DFT results

Compound, Symmetry, Case, Theory, Remark, Result, experimental value
NiCoC2O6, "R-3, #148", -, PET-OMat-S (machine-learned potential), without LO-TO splitting, top zone-centre optical mode 1392 1/cm, -
Pb2TiSnO6, "I4/m, #87", biaxially strained by -0.5% in the (110) plane, SevenNet-0 (machine-learned potential), -, strain energy per atom 0.607 meV atom⁻¹; mean in-plane stress σ∥ (positive = tensile) -1.475 GPa, -
NaCaBr3, "Pm-3m, #221", -, r2SCAN, -, density ρ 2.793 g/cm³; mean distance to the closest neighbouring atom 3.057 Å; lattice parameter a 5.646 Å; average of the 12 shortest interatomic distances from the Na site 3.993 Å, -
SiO2, "P6_222, #180", -, HSE06, -, calculated band gap 7.48 eV, "SiO2 (amorphous, fused silica): band gap 9.0 eV (298 K)"
CoNiF4, "Cmmm, #65", biaxially strained by +1.2% in the (001) plane, mBJ, -, calculated band gap 5.64 eV, -
Hf2SiN4, "I-42d, #122", -, PBE, -, lattice parameter a 7.259 Å; cell length c 6.609 Å; density ρ 8.413 g/cm³; mean distance to the closest neighbouring atom 1.845 Å; shortest Si–X distance (X in the first shell) 1.754 Å; d_max from Si to its first coordination shell 1.754 Å, -
NbMoS2Se2, "P3m1, #156", "under biaxial strain of +1.6% in the (0001) plane, other dimensions fixed", GFN1-xTB (tight binding), -, mean density of states in a window of roughly ±0.2 eV centred on EF 0.799 states/eV per atom; strain energy per atom 4.385 meV atom⁻¹; mean in-plane stress σ∥ (positive = tensile) 2.290 GPa, -
Na2SnCl6, "P4/mnc, #128", -, PBE0, -, calculated band gap 4.72 eV, -
AgInAsCl, "P3m1, #156", biaxially strained by -1% in the (0001) plane, PET-MAD-S 1.6 (machine-learned potential), -, lowest Γ-point phonon frequency excluding acoustic modes (imaginary reported as negative) 23.68 1/cm, -
Ca2InSb, "Amm2, #38", -, PBE+D3(BJ), doubtful: it includes the strain energy of another functional's geometry, heat of formation -0.71 eV/atom, -
fcc Ti, -, -, PBE, -, incompressibility 110 GPa, Ti (P63/mmc): bulk modulus 105 GPa
TiSnO4, "Pmma, #51", -, PBE, -, calculated band gap 2.66 eV, -
TiWSi2, "Pmm2, #25", -, r2SCAN, -, heat of formation -0.26 eV/atom, -
PbBr2, -, 2D sheet, r2SCAN, -, calculated band gap 3.15 eV, -
MoReTe4, P-6m2, at 4 GPa, r2SCAN+rVV10, -, calculated band gap 0.00 eV, -
IrCo2Cu2Al10, "P4mm, #99", biaxially strained by +3% in the (001) plane, PBEsol, -, mean density of states in a window of roughly ±0.4 eV centred on EF 0.444 states/eV per atom; strain energy per atom 16.92 meV atom⁻¹, -
ordered MoSe0.5S1.5, -, 2D sheet, LDA, -, calculated minimum direct band gap 1.770 eV, -
MnFeNi6, Cmmm, -1.5% biaxial strain in the (001) plane, r2SCAN+rVV10, -, net magnetic moment μ 1.34 μB/atom, -
HfZr2TiO8, "C222, #21", "C222-type order, 50% pairs of dissimilar atoms", PBEsol+U, -, volume per atom 13.5 Å^3/atom, -
ordered InP0.8As0.2, "R3m, #160", biaxially strained by +1.5% in the (0001) plane, GFN1-xTB (tight binding), -, strain energy per atom 4.092 meV atom⁻¹; mean in-plane stress σ∥ (positive = tensile) 1.627 GPa, -
ordered Si0.5Ge0.25Sn0.25, "P3m1, #156", uniaxial strain ε = +1.5% along [11-20], PBE, -, lattice parameter a 4.120 Å; cell length c 6.788 Å; density ρ 4.080 g/cm³; mean distance to the closest neighbouring atom 2.489 Å; shortest Sn–X distance (X in the first shell) 2.567 Å; d_max from Sn to its first coordination shell 2.630 Å, -
K4ZnP2, "R-3m, #166", -, B3LYP, -, calculated band gap 2.13 eV, -
YGaN2, "P3m1, #156", biaxially strained by +2.4% in the (0001) plane, PBEsol, -, lattice parameter a 3.604 Å; cell length c 5.284 Å; density ρ 5.213 g/cm³; mean distance to the closest neighbouring atom 2.030 Å; shortest Y–X distance (X in the first shell) 2.169 Å; d_max from Y to its first coordination shell 2.318 Å, -
Ti3Co2NiSi3, "Amm2, #38", uniaxial strain ε = +1.5% along [100], PBEsol, -, volume per atom 12.7 Å^3/atom, -
Nd2V2O7, "Fd-3m, #227", "under biaxial strain of +3% in the (001) plane, other dimensions fixed", PBEsol, doubtful, strain energy per atom 27.75 meV atom⁻¹, -
GdYP2, R-3m, -, PBEsol+U, -, mean density of states in a window of roughly ±0.2 eV centred on EF 0.119 states/eV per atom; DOS spin polarization near EF 9.04 %; max. atomic spin moment ms 7.015 μB, -
NiSnSe, "P2_13, #198", constrained to the PtSnSe lattice, vdW-DF-cx, -, mean density of states in a window of roughly ±0.4 eV centred on EF 0.503 states/eV per atom, -
SrFeCO2, "P4/mmm, #123", -, vdW-DF-C09, -, net magnetic moment μ 0.34 μB/atom, -
SnPbGe2Si16, "Pm, #6", biaxially strained by +1.5% in the (001) plane, GFN1-xTB (tight binding), -, strain energy per atom 4.253 meV atom⁻¹; mean in-plane stress σ∥ (positive = tensile) 1.971 GPa, -
MoSi2C3, P3m1, -, PET-OMat-S (machine-learned potential), -, G_Hill 94.24 GPa; Young's modulus (Voigt–Reuss–Hill average) 245.2 GPa; C11 350.4 GPa; C12 145.3 GPa; C13 104.1 GPa; C33 442.6 GPa, -
tetragonal rutile SnO2, -, -, PBE, -, calculated band gap 1.06 eV, band gap 3.6 eV (bulk)
Mn6NiAlC2, "P4/mmm, #123", -, PBEsol, -, mean density of states in a window of roughly ±0.2 eV centred on EF 0.922 states/eV per atom; DOS spin polarization near EF -1.75 %; G_Hill 115.5 GPa; Young's modulus (Voigt–Reuss–Hill average) 290.2 GPa; C11 451.1 GPa; C12 82.44 GPa, -